Sc3Rh2Pt (#123), under biaxial strain of -1% in the (001) plane; DFT-LDA (remark: doubtful: the k-mesh, or the interpolation on it, may be too coarse); V/N: 16 Å³/atom
Sb4S3 (R-3m), -1% biaxial strain in the (0001) plane; MS-B86bl; electronic DOS in a window of about ±0.4 eV centered on the Fermi energy: 0.116 states/eV per atom
CeCuHf2N4 (Cmcm), +0.8% biaxial strain in the (001) plane; GGA-PBEsol; maximum distance from Hf to its first-shell neighbors: 2.332 Å; strain component in the direction normal to (001): -0.454 %
Sr2Pt4Si3 (I-4m2), -3% biaxial strain in the (100) plane; MACE-MPA-0 (machine-learned potential); strain energy Es: 21.58 meV per atom; direction-averaged in-plane stress σip (positive for tension): -6.124 GPa
In2Al4As3P3 (#156), under biaxial strain of +1.5% in the (0001) plane; optPBE-vdW (remark: doubtful); effective mass of electrons: 0.10 mₑ
ScMn2Ga5 (I4/mmm), spins ferromagnetic; TM (remark: doubtful: it includes the strain energy of another functional's geometry); ΔEf: -0.4 eV/atom
spinel Ge2SiN4, under biaxial strain of -1.5% in the (001) plane; DFT-LDA; strain energy Es: 6.729 meV per atom; direction-averaged in-plane stress σip (positive for tension): -8.072 GPa
SrAg4 (#139), under biaxial strain of +0.8% in the (100) plane; r²SCAN; lattice parameter c: 12.21 Å; crystal density: 7.403 g/cc; ⟨dNN⟩: 2.857 Å; shortest center-to-vertex distance in the Sr coordination polyhedron: 3.369 Å; maximum distance from Sr to its first-shell neighbors: 3.789 Å; strain component in the direction normal to (100): -1.453 %
InSeCl7 (#1), at p = 3 GPa; r2SCAN0; calculated energy gap: 5.1 eV
UNiP2 (#129); r²SCAN (remark: doubtful); ΔEf: -0.9 eV/atom
Sc3Ni2Cu (P-3m1); r²SCAN; elastic stiffness constant C33: 173.4 GPa; elastic stiffness constant C44: 42.54 GPa; Hill-averaged Poisson ratio: 0.321; speed of sound (longitudinal, polycrystalline): 5.558 km s⁻¹; transverse wave speed cT in a polycrystalline solid: 2.852 km s⁻¹; Debye temperature from elastic constants: 377.3 K
TaWCr2C4 (#12); GGA-PBEsol; magnetization M: 0.4 μ_B/atom
KTlBr2 (R-3m); SevenNet-0 (machine-learned potential); Voigt–Reuss–Hill shear modulus: 6.01 GPa; VRH-averaged elastic modulus E: 15.57 GPa; elastic stiffness constant C11: 19.78 GPa; elastic stiffness constant C12: 8.08 GPa; elastic stiffness constant C13: 10.10 GPa; elastic stiffness constant C33: 18.51 GPa
orpiment (As2S3); r2SCAN+D3(BJ); lattice parameter along the a axis: 4.281 Å; lattice constant b: 9.608 Å; lattice parameter c: 12.17 Å; crystal density: 3.475 g/cc; ⟨dNN⟩: 2.265 Å; β (conventional cell): 110.1 deg [measured: a = 4.22, b = 9.57, c = 11.46 Å (monoclinic layered orpiment, powder XRD, on the paper's own axes), density = 3.5 g/cm³ (orpiment)]
Fe2CoNi4 (#44); HSE; calculated energy gap: 0.0 eV
Ru4CoAl3 (P4/mmm); MACE-MPA-0 (machine-learned potential) (remark: not the ground state); ΔEf: -0.4 eV/atom